compound; symmetry; case; expt.; theory; remark; result
Ba₂CuZrN₃; Pmma; -; -; r2SCAN+rVV10; -; net magnetization 0.00 Bohr magnetons per atom
orthorhombic GeS; Pnma; -; volume = 20.48 Å³/atom (diffraction); r2SCAN+rVV10; -; average volume per atom 21.1 Å³/atom
CuMg3SbF5; P21; -; -; r2SCAN+rVV10; -; energy above the convex hull of competing phases 65 meV/atom
ZnSiSb2; R3m; -; -; r2SCAN+D4; -; E_form 0.07 eV per atom
SnOF₂; Immm; -; SnOF2 (cubic): density = 4.77 g/cm³; HSE; -; "calculated smallest direct band-gap energy E_g,dir 4.31 eV; ρ 4.90 g/cm³"
cuprostibite (dicopper antimonide); -; -; volume = 16.28 Å³/atom (diffraction); r2SCAN+rVV10; -; average volume per atom 15.9 Å³/atom
Sc₂W; P4/nmm; -; -; r²SCAN; the magnetic order is undecided; "maximum magnetic moment on an individual atom 0.61 μB; saturation magnetisation μ_0M_s 0.30 T; Fermi-level spin polarization magnitude 33 %; energy by which FM order is favored over the best competing order 0.0 meV per magnetic atom"
NdCrOTe; P4/nmm; -; -; r²SCAN; -; "ρ 6.78 g/cm³; energy above the convex hull of competing phases 105 meV/atom"
TiIn₂Sn; Pmma; -; -; r²SCAN; -; E_form -0.18 eV per atom
MnCrTa2N2; P4mm; -; -; r²SCAN; -; average volume per atom 11.5 Å³/atom
LaBiO4; C2/c; -; -; HSE; -; calculated E_gap 2.45 eV
MoAuAsS; P3m1; -; -; r2SCAN+rVV10; -; average volume per atom 18.3 Å³/atom
Fe2UO6; P-31m; -; -; r2SCAN+U; -; "ρ 7.13 g/cm³; energy above the convex hull of competing phases 31 meV/atom"
CuTi2Te4; Fd-3m; (310) surface; -; r²SCAN; -; specific surface energy 0.48 J/m²
trititanium pentaoxide; Cc; -; Ti3O5 (C2/m): band gap = 0.14 eV; r2SCAN+U; -; calculated E_gap 0.85 eV
Nb₁₂CrGa₅C₆; P-62m; -; -; r²SCAN; -; "ρ 7.56 g/cm³; energy above the convex hull of competing phases 50 meV/atom; cohesive energy E_c 6.39 eV per atom; total DOS at the Fermi energy 0.40 per eV per atom"
Cr₄CH₃; R-3m; -; -; r²SCAN; -; "elastic shear modulus 114 GPa; Young's modulus (Y) 258 GPa"
Cr6SbSe5; P-62m; -; -; r2SCAN+rVV10; -; "energy lowering from the most stable collinear to a non-collinear spin structure 0.0 meV per magnetic atom; energy lowering due to spin noncollinearity with the structure frozen 0.0 meV per magnetic atom; stabilisation energy of non-coplanar magnetic order with respect to the lowest-energy planar or collinear order 0.0 meV per magnetic atom; stabilization energy of the most stable spin configuration found, collinear or not, relative to the trial's own configuration 0.0 meV per magnetic atom; net magnetic moment per magnetic atom with unconstrained spin directions 3.83 μB; magnetisation μ₀M with spins free to rotate 1.15 T"
GeRu₂O₇; P-1; -; -; r2SCAN+rVV10; -; E_form -1.21 eV per atom
VNiB; F-43m; -; -; r²SCAN; the magnetic order is undecided; "maximum magnetic moment on an individual atom 0.13 μB; saturation magnetisation μ_0M_s 0.07 T; Fermi-level spin polarization magnitude 76 %; energy by which FM order is favored over the best competing order 0.0 meV per magnetic atom"
Al₂O₂(CO₃); Pca2₁; -; -; HSE06+D3; -; average volume per atom 10.2 Å³/atom
Y₂SbO₅; P-1; -; -; r2SCAN+rVV10; -; average volume per atom 13.8 Å³/atom
Cs₃FeI₅; I4/mcm; -; -; r2SCAN+U+rVV10; the magnetic order is undecided; "maximum magnetic moment on an individual atom 3.58 μB; saturation magnetisation μ_0M_s 0.11 T; energy by which FM order is favored over the best competing order 0.0 meV per magnetic atom"
ZnFeO₂; Pca2₁; -; -; r2SCAN+U; -; calculated E_gap 0.41 eV